DFT results

fluorite-type PtSn₂, (110) biaxial strain, ε∥ = +2.4%, ε⊥ = 0 by PET-OMAD-S (machine-learned potential) => E_strain 13.92 meV per atom, mean in-plane normal stress in the tension-positive convention 4.024 GPa
Rb2PdCl2FBr in Amm2 by PET-MAD-S 1.6+D3(BJ) (machine-learned potential) => atomic volume 28.6 Å^3/atom
orthorhombic tungstic oxide in Pbcn, -0.5% strain applied along the [100] axis by HSE06 => lowest q = 0 optical phonon frequency ν_opt (minus sign if imaginary) 41.73 cm^-1
Pd₂LiCd₅ in Cmmm by vdW-DF3-opt1 => formation enthalpy -0.31 eV per atom
BaIrPdO6 in P312, -0.8% biaxial strain in the (0001) plane by r2SCAN => εzz (z normal to the (0001) plane) 0.921 %
SiGe₁₃ in I4̄m2 by r2SCAN => volumetric mass density 5.100 g/cm^3, avg. NN distance rNN 2.446 Å, lattice parameter a 4.001 Å, c lattice constant 39.56 Å, average nearest-neighbor distance at the 4-coordinate Si site 2.419 Å
MgAg₂GeSe₄ in I4̄2m by SCAN => formation enthalpy -0.49 eV per atom
magnesium telluride in R3̄m by r2SCAN+D3(BJ) => atomic volume 32.8 Å^3/atom [measured: MgTe (P63mc): volume = 32.42 Å³/atom (diffraction)]
CuZnHgBS₄ in I4̄ by LDA => lowest q = 0 optical phonon frequency ν_opt (minus sign if imaginary) 50.38 cm^-1
LaRh₃Al₂ in P6/mmm by r2SCAN => atomic volume 17.4 Å^3/atom
Sn4PbSeTe4 in Cm by PBEsol (remark: doubtful: differences from other cells or methods may come from unequal k-meshes, smearings or other settings) => maximum zone-centre vibrational frequency of the computational cell 122.8 cm^-1
ordered Ba₀.₅Ca₀.₅ZnAl in P3̄m1 by AM05 => formation enthalpy -0.21 eV per atom
Ti₂InSb₃ in P4̄m2 by LAK => theoretical energy band gap 0.00 eV
calcium tetrafluoroberyllate in I4₁/a, applied [110]–[001] shear of +5.4% by PBE0 => theoretical lowest direct bandgap 11.13 eV, E_strain 4.231 meV per atom, σ_shear 2.279 GPa
Ta₃AlC₂ MAX phase, under 8 GPa by PET-MAD-S 1.6 (machine-learned potential) (remark: without LO-TO splitting) => highest optical phonon frequency at Γ 689 cm^-1
GaAl₂BSb₄ in Pm by r2SCAN+SOC => electron effective mass 0.21 m_0